With optB88-vdW, we obtain for lead cadmium sulfide (PbCd₃S₄) (space group R3m) a hole mass (harmonic mean over directions) of 0.973 m_e.
Calculations on barium zirconium titanium oxide (Ba₂ZrTiO₆) (space group P4mm) (uniaxial strain ∥ [100]: +2%, transverse dimensions constant) with PBE yield a calculated smallest direct gap of 2.516 eV.
With PET-OMat-S (machine-learned potential), we obtain for magnesium zinc oxide (Mg₃ZnO₄) (space group C2/m) ((001) biaxial strain, ε = +1.5%) (remark: without LO-TO splitting) a highest zone-center phonon frequency of 527 cm-1.
With rigid-ion Morse (force field), we obtain for MgSiO3 (space group C2/m) (-1.5% biaxial strain in the (100) plane) a lowest optical phonon at the zone centre (negative if imaginary) of 140.1 cm⁻¹.
Calculations on MnAuZn₂ intermetallic (space group P4/mmm) with PBEsol yield a volume of 14 Å³/atom.
With PBEsol, we obtain for C₆Si₅Sn (space group P3m1) (-1% [11̄00] uniaxial strain) a mean electron effective mass of 0.41 m_e.
With GW (G₀W₀@PBEsol), we obtain for h-BN (space group P63/mmc) (+2.4% biaxial strain in the (0001) plane) a calculated smallest direct gap of 4.868 eV. When BN (hexagonal (layered), P63/mmc) is measured, the smallest direct gap is 6.42 eV (film, 300 K, photocurrent excitation spectroscopy).
With LDA, we obtain for copper tin oxide (CuSnO₂) (space group P4mm) (remark: doubtful: it relaxed to a cell whose proportions differ from the given one's by over 8%; without LO-TO splitting) a highest zone-center phonon frequency of 550 cm-1.
With PBE, we obtain for WTi2SnS8 (space group C2/m) (-1% uniaxial strain along [001]) a volume of 21 Å³/atom.
Calculations on orthorhombic Ba2SiO4 (space group Pnma) with r²SCAN+D3(BJ) yield a mean electron effective mass of 0.69 m_e.
With GFN1-xTB (tight binding), we obtain for B₂NP (space group P3m1) (-1% [11̄00] uniaxial strain) (remark: without LO-TO splitting) a highest zone-center phonon frequency of 943 cm-1.
With r2SCAN, we obtain for Mg8S4Se3Te (space group P3m1) a formation energy of -1.5 eV/atom.